First-principles data

Task: estimate the DFT (PBEsol) result for barium hafnium oxide (Ba3Hf2O7) in I4/mmm ((100) in-plane biaxial strain of -0.75%).
Answer: cell volume per atom 15.4 A^3/atom

Q: What does PET-OMAD-S (machine-learned potential) give for ReB2-type RuB2 in P63/mmc?
A: The cell volume per atom is 8.8 A^3/atom.
Experiment gives RuB2 (Pmmn) a volume of 8.97 Å³/atom (diffraction).

Q: What does DFT (PBEsol) give for intermetallic NbV3Ni8 in Immm ((001) in-plane biaxial strain of +0.5%) (remark: without LO-TO splitting)?
A: The highest Γ-point phonon frequency is 286 cm^-1.

Task: estimate the HSE06 hybrid DFT result for AlNbO4 in F-43m.
Answer: bulk modulus K 103 GPa